Calculated properties

Crystal & Space group & Case & Method & Remark & Result & measured \\
\hline
Pt$_{2}$S$_{2}$SeTe & #8 & S$_{\mathrm{Pt}}^{×}$ center (next to 3 S, 1 Se and 2 Te), 36-atom supercell, referenced to the pure elements & HSE06+D3(BJ) & doubtful: it includes the strain energy of another functional's geometry & E$_{f}$ 2.53 eV & - \\
Zr4S7Se & - & sheet & HLE17 & - & electron affinity (EA) 6.57 eV & - \\
Ca3Ga2Ge4 & C2/m & (010) surface, 8.2 Å film & DFT-PBEsol & - & calculated electronic band gap 0.00 eV & - \\
RbGaPH & P3m1 & Cs substituting for Rb, 1 in 9 & DFT-PBEsol & - & substitutional energy 0.05 eV & - \\
Hg$_{2}$Mo$_{2}$O$_{7}$ & #13 & - & DFT-HSE06 & - & calculated largest gap near E$_{F}$ 3.474 eV; calculated HOMO-LUMO gap 3.474 eV & - \\
HfCoSi & #129 & - & DFT-HSE06 & - & density of states N(E) averaged over approximately E$_{F}$ ± 0.4 eV 0.417 states/eV per atom & - \\
Ga2BiSbO8 & Cmmm & (100) surface, 9.7 Å film & SevenNet-0 (machine-learned potential) & - & γ$_{surf}$ 1.07 J/m^2 & - \\
NiAs-type MgTe & P63/mmc & Ta substituting for Mg, 1 in 36 & GW (G₀W₀@r2SCAN) & - & calculated largest gap near E$_{F}$ 0.860 eV; calculated HOMO-LUMO gap 0.354 eV & undoped MgTe (F-43m): band gap 3.6 eV \\
Ni$_{5}$Al$_{2}$In & #65 & - & DFT-r2SCAN & - & density of states N(E) averaged over approximately E$_{F}$ ± 0.4 eV 0.450 states/eV per atom; mixing enthalpy with respect to Cmmm Ni$_{5}$Al$_{3}$ and Cmmm Ni$_{5}$In$_{3}$ 46.90 meV atom⁻¹ & - \\
cubic perovskite RbCaH$_{3}$ & - & - & DFT-r2SCAN & - & average volume per atom 18.5 Å³ per atom & volume 18.80 Å³/atom (diffraction) \\
Mg$_{4}$SeO$_{3}$ & #221 & - & vdW-DF2 & - & directionally averaged hole effective mass (harmonic mean) 0.675 mₑ; modulus of rigidity (Hill average) 71.81 GPa; Young's modulus (Voigt–Reuss–Hill average) 173.7 GPa; maximum phonon frequency at Γ (simulation cell) 524.8 1/cm; 50th-percentile optical transition energy 8.211 eV; Poisson's ratio (Voigt–Reuss–Hill average) 0.209 & - \\
Th$_{2}$S$_{2}$SeH$_{2}$ & #166 & - & HSEsol & doubtful & directionally averaged hole effective mass (harmonic mean) 1.029 mₑ & - \\
Zn2Ga2N2SO & Pm & - & DFT-r2SCAN & - & average electron effective mass 0.16 mₑ & - \\
Mo3VS3Se5 & P3m1 & Sb substituting for Se (site 4 of 5), 1 in 15 & HSE06+D3(BJ) & doubtful: the cells may be in different spin or electronic states, so their differences needn't come from the stated change & degree of spin polarisation around E$_{F}$ 46.34 %; total spin moment per cell 2.074 Bohr magnetons & - \\
K$_{2}$Cd$_{2}$F$_{2}$Br$_{3}$Cl & #6 & - & DFT-r2SCAN & - & average electron effective mass 0.45 mₑ & - \\
Co2HfCSi & Cmcm & - & DFT-PBEsol & - & density of states N(E) averaged over approximately E$_{F}$ ± 0.4 eV 0.714 states/eV per atom & - \\
GdPdSb & - & (10-10)-oriented film, around 8 angstroms thick, outermost palladium swapped out for nickel & DFT-PBEsol & - & electron work function 4.46 eV & - \\
HgGa$_{4}$Sb$_{4}$Te & #8 & - & DFT-HSE06 & - & average volume per atom 30.0 Å³ per atom & - \\
MnNi3Te2Se2 & Cmm2 & - & DFT-r2SCAN & doubtful: the cells may be in different spin or electronic states, so their differences needn't come from the stated change & mixing enthalpy with respect to P-43m MnNi$_{3}$Se$_{4}$ and P-43m MnNi$_{3}$Te$_{4}$ 44.91 meV atom⁻¹ & - \\
CsRbAuP & #11 & - & DFT-r2SCAN & - & lattice parameter a 6.383 Å; b 6.574 Å; length of lattice vector c 6.736 Å & - \\
CsI$_{2}$F & #123 & - & DFT-r2SCAN & - & directionally averaged hole effective mass (harmonic mean) 1.325 mₑ & - \\
Ca$_{2}$Zn$_{6}$Si$_{3}$ & #157 & Zn$_{\mathrm{Ca}}^{×}$ center, 33-atom supercell, referenced to the pure elements & DFT-r2SCAN & doubtful: it includes the strain energy of another functional's geometry & E$_{f}$ 3.48 eV & - \\
SiC & #156 & Ir$_{\mathrm{Si}}$ center (site 5 of 5), 1 of 20 replaced & DFT (LDA) & doubtful & total spin moment per cell 0.160 Bohr magnetons; largest on-site spin moment 0.058 Bohr magnetons & - \\
K$_{2}$AgBr$_{5}$ & #107 & - & MS1 & - & directionally averaged hole effective mass (harmonic mean) 0.386 mₑ & - \\